[DFT (PBE)] ordered NiGe0.5Si0.5 in Pmc21, (010) surface plane, 16.9 Å film (remark: doubtful: it includes the strain energy of another functional's geometry): γ_surf = 2.0 J/m²
[PW91] AlCu in P4/mmm, (110) surface plane, 11.8 Å film: computed band gap E_g = 0.0 eV [expt.: bulk AlCu (body-centered orthorhombic): band gap = 0 eV (metallic, no gap)]
[PET-MAD-S 1.6 (machine-learned potential)] ordered Zr0.5Ti0.5Se2 in P2/m (remark: doubtful: it includes the strain energy of another functional's geometry): ΔH_f = -1.4 eV atom⁻¹
[HSE06@PBE] ordered K0.5Na0.5I in R-3m, Cl-on-I substitution (ClI), 1 in 14: computed widest band gap in the vicinity of the Fermi level = 4.737 eV, computed energy of the lowest unoccupied state relative to the highest occupied state = 4.737 eV
[DFT (PBE)] CuPt-ordered In0.5Ga0.5Sb, (11-20) surface plane, 6.8 Å film: valence band maximum below the vacuum level = 4.6 eV
[DFT (PBEsol)] MgSnN2 in P3m1, (11-20) surface plane, 6.8 Å film: computed band gap E_g = 0.5 eV [expt.: bulk MgSnN2 (alloy, Fm-3m): band gap = 2.3 eV]
[r2SCAN meta-GGA] Zr2AlN in P63/mmc, (10-10) surface plane, 14.1 Å film: computed band gap E_g = 0.0 eV
[HSE06 hybrid DFT] CsGaS2-mC16, (001) surface plane, 5.5 Å film: valence band maximum below the vacuum level = 5.7 eV
[RPBE] aurostibite (AuSb2), neutral Au on the Sb site (AuSb), 24-atom cell, Au-rich (remark: doubtful: it includes the strain energy of another functional's geometry): formation enthalpy = 0.7 eV
[DFT (PBE)] PtPdGeSi in P21/m, (010) surface plane, 3.6 Å film: electronic DOS in a window of about ±0.2 eV centered on the Fermi energy = 0.635 states/eV per atom
[DFT (PBEsol)] TaMo in Pm-3m: electronic DOS in a window of about ±0.4 eV centered on the Fermi energy = 0.673 states/eV per atom, unscreened plasma energy averaged over polarisation directions = 8.187 eV, directionally averaged resistivity–mean free path product = 6.645 10⁻¹⁶ Ω m², enthalpy of mixing ΔH_mix with respect to pure Im-3m molybdenum and Im-3m tantalum = -191.1 meV/atom
[DFT (PBEsol)] SrPtZnGa in R3m, (11-20) surface plane, 10.9 Å film: γ_surf = 1.0 J/m²